Calculated properties

Calculations on rocksalt titanium nitride (Fm-3m) with PBE0 yield an enthalpy of formation of -1.81 eV/atom. In experiments on it, the formation enthalpy is -336 kJ/mol (NaCl type, 298 K). With PBE+D3, we obtain for dicopper antimonide (Cu2Sb) (P4/nmm) an enthalpy of formation of 0.02 eV/atom. Experimentally, it has a formation enthalpy of -11.7 kJ/mol (298 K). With PBE0, we obtain for K3Cu3Th2S7 (Cmcm) an enthalpy of formation of -1.52 eV/atom. Calculations on L21 Pd2ZrIn with LAK yield an enthalpy of formation of -0.65 eV/atom. With r²SCAN+D3, we obtain for GdN (Fm-3m) an enthalpy of formation of -1.86 eV/atom. Experiment gives GdN (Fm-3m) a formation enthalpy of -331 kJ/mol (rock salt). With r²SCAN+rVV10, we obtain for livingstonite (HgSb4S8) an enthalpy of formation of -0.29 eV/atom. Calculations on Th3P4-type La3Se4 with PBEsol yield an enthalpy of formation of -2.05 eV/atom. When it is measured, the formation enthalpy is -1340 kJ/mol (298 K). Calculations on 3C-silicon carbide (F-43m) with HSE06 yield an enthalpy of formation of -0.28 eV/atom. When it is measured, the formation enthalpy is -65.3 kJ/mol (β, cubic, 298 K). With PBE, we obtain for Ni2Si (Pnma) an enthalpy of formation of -0.55 eV/atom. In the lab, it shows a formation enthalpy of -34.1 kcal/mol (orthorhombic, 298 K). Calculations on γ-CuI (F-43m) with r²SCANh yield an enthalpy of formation of -0.30 eV/atom. When CuI (F-43m) is measured, the formation enthalpy is -67.8 kJ/mol (298.15 K). With r²SCAN+D3, we obtain for pyrite-type cobalt diselenide an enthalpy of formation of -0.36 eV/atom. In the lab, it shows a formation enthalpy of -92.5 kJ/mol (298.15 K, from cell measurements at 343 to 431 K, electrochemical cell). With rVV10, we obtain for Na2CdGe2Se6 (Cc) an enthalpy of formation of -0.57 eV/atom. Calculations on B2 ZrRu with LDA yield an enthalpy of formation of -0.64 eV/atom. When ZrRu (Pm-3m) is measured, the formation enthalpy is -137 kJ/mol (calorimetry). Calculations on AgBiP2S6 (P-1) with PBE0 (remark: it relaxed far from the starting structure) yield an enthalpy of formation of -0.32 eV/atom. With PBE, we obtain for brannerite-type magnesium metavanadate (remark: it relaxed far from the starting structure) an enthalpy of formation of -2.46 eV/atom. As measured, it has a formation enthalpy of -2200 kJ/mol (298 K, Kubaschewski's thermochemical tables). Calculations on uranium nitride (UN) (Fm-3m) with HSE06, corrected for spin-orbit coupling yield an enthalpy of formation of -1.71 eV/atom. When it is measured, the formation enthalpy is -290.5 kJ/mol, or -1.505 eV/atom (calorimetry). With vdW-DF2, we obtain for gallium tribromide (GaBr3) (P21/c) an enthalpy of formation of -0.78 eV/atom. As measured, GaBr3 (phase not stated) has a formation enthalpy of -92.4 kcal/mol, or -1 eV/atom (298 K). Calculations on K4Ge(P2S6)2 (C2/c) with vdW-DF2 yield an enthalpy of formation of -0.72 eV/atom. With r²SCAN+D4, we obtain for yttrium tritelluride (YTe3) (Cmcm) an enthalpy of formation of -1.08 eV/atom. Calculations on gallium trichloride (GaCl3) (C2/m) with r²SCAN-L yield an enthalpy of formation of -1.25 eV/atom. When it is measured, the formation enthalpy is -525 kJ/mol (298 K, thermochemical tables). Calculations on BaSn5 (P6/mmm) with rVV10 yield an enthalpy of formation of -0.32 eV/atom. With PBE, we obtain for palladium ditelluride (PdTe2) (P-3m1) an enthalpy of formation of -0.33 eV/atom. When it is measured, the formation enthalpy is -75.75 kJ/mol (298.15 K, solution calorimetry). With RPBE, we obtain for epsilon-Cu3Sn (Cmcm) an enthalpy of formation of 0.02 eV/atom. In experiments on Cu3Sn (ε), the formation enthalpy is -30 kJ/mol. With revTPSS, we obtain for CASN (CaAlSiN3) (Cc) an enthalpy of formation of -1.37 eV/atom. Calculations on skutterudite PrRu4P12 with PBE yield an enthalpy of formation of -0.68 eV/atom. Calculations on CaB6 (Pm-3m) with vdW-DF3-opt2 yield an enthalpy of formation of -0.41 eV/atom. Measurements on it find a formation enthalpy of -28.6 kcal/mol (298 K). With vdW-DF-cx, we obtain for monoclinic lithium carbonate an enthalpy of formation of -1.96 eV/atom. Experiment gives it a formation enthalpy of -1215.5 kJ/mol, or -2.0996 eV/atom (monoclinic, 298 K). With HSE06, corrected for spin-orbit coupling, we obtain for NbAu2 (P6/mmm) an enthalpy of formation of -0.19 eV/atom. Calculations on MnP-type iridium monosilicide with HSE06, corrected for spin-orbit coupling yield an enthalpy of formation of -0.83 eV/atom. Experimentally, it has a formation enthalpy of -129 kJ/mol. Calculations on sodium nitrite (NaNO2) (Imm2) with r²SCAN+D4 yield an enthalpy of formation of -0.96 eV/atom. Experiment gives it a formation enthalpy of -359 kJ/mol, or -0.93 eV/atom (rhombic, 298 K). With BEEF-vdW, with its ensemble's spread, we obtain for disodium octaborate (Na2B8O13) (P21/c) an enthalpy of formation of -2.40 eV/atom. In the lab, Na2B8O13 (P21/c) shows a formation enthalpy of -1413.2 kcal/mol, or -2.6645 eV/atom (298 K). Calculations on SbO2 (Pna21) with vdW-DF-cx yield an enthalpy of formation of -1.43 eV/atom. Measurements on it find a formation enthalpy of -907.5 kJ/mol for Sb2O4 (cervantite, 298.15 K).